| crystal | space group | system | method | result | measured |
|---|---|---|---|---|---|
| hexagonal RbCuS | P63/mmc | - | vdW-DF2 | isotropic shear modulus μ (Hill approximation) 21.56 GPa; Young's modulus (Voigt–Reuss–Hill average) 53.56 GPa; single-crystal elastic constant C11 78.77 GPa; single-crystal elastic constant C12 25.60 GPa; single-crystal elastic constant C13 14.57 GPa | - |
| rhombohedral KBiSe2 | R3m | - | r2SCAN+D3(BJ)-ATM | mean electronic dielectric constant ε∞ 8.124; directionally averaged long-wavelength refractive index 2.850 | - |
| hexagonal Fr6Se2IBr | P-6m2 | (0001)-plane biaxial strain: +1% | DFT (r2SCAN) | calculated bandgap 1.66 eV | - |
| trigonal InGa3P4 | P3m1 | at the lattice parameters of InGa3As4 | DFT (r2SCAN) | nearest-neighbor distance averaged over all atoms 2.474 Å; mean bond length between the P site and its 4 nearest neighbours 2.504 Å | - |
| monoclinic Cd3HgSTe3 | Pm | - | Stillinger-Weber (force field) | lowest Γ-point phonon frequency excluding acoustic modes (imaginary reported as negative) 47.17 cm^-1 | - |
| kesterite-type Cu2ZnGeS4 | - | ε_biax = +3% in the (100) plane, all other strains zero | hybrid DFT (HSE06) | lowest Γ-point phonon frequency excluding acoustic modes (imaginary reported as negative) 74.81 cm^-1 | - |
| cubic Li3Sb | Fm-3m | (001)-plane biaxial strain: +1% | hybrid DFT (HSE06) | calculated direct band gap 3.014 eV | Li3Sb (Fm-3m): smallest direct gap 3.1 eV (film, optical) |
| hexagonal SrMg3Cd2 | P6/mmm | - | rev-vdW-DF2 | volume per atom 25.9 Å³ per atom | - |
| orthorhombic Sc2S2Te | Immm | (100)-plane biaxial strain: +1.5% | hybrid DFT (HSE06) | calculated bandgap 1.54 eV | - |
| monoclinic K2MgZn2Se4 | C2/m | - | SevenNet-l3i5 (machine-learned potential) | formation energy per atom -1.03 eV atom⁻¹ | - |
| tetragonal AgCuZnGeTe4 | I-4 | - | PET-MAD-S 1.6 (machine-learned potential) | single-crystal elastic constant C44 27.14 GPa; Poisson's ratio (Voigt–Reuss–Hill average) 0.327; longitudinal wave speed cL in a polycrystal 3.521 km/s; speed of sound (shear waves, polycrystal) 1.784 km/s; Debye temperature derived from elastic moduli 193.9 K | - |
| triclinic ZnPbSn2P3Sb | P1 | (100)-plane biaxial strain: +1% | hybrid DFT (HSE06) | volume per atom 27.6 Å³ per atom | - |
| Cu2CdGeSSe3 | Cm | at 3 GPa | hybrid DFT (HSE06) | calculated direct band gap 1.202 eV | - |
| monoclinic Sr2AsBr | C2/m | - | DFT (PBEsol) | calculated bandgap 1.29 eV | - |
| monoclinic In4Al3P6Bi | Cm | - | DFT (PBEsol) | me* 0.08 m0 | - |
| rhombohedral Zn5S3Se2 | R3m | - | GW (G0W0@PBEsol) | calculated direct band gap 2.547 eV | - |